When carbon ditelluride [P42/mnm] (at 2 gigapascals) is calculated with HSE06+D3, the volume per atom is 31.1 Å³/atom.
When In6 O12 W1 [R-3] is calculated with r2SCAN, the volume per atom is 12.4 Å³/atom. Experiment gives it a volume of 12.19 Å³/atom (diffraction).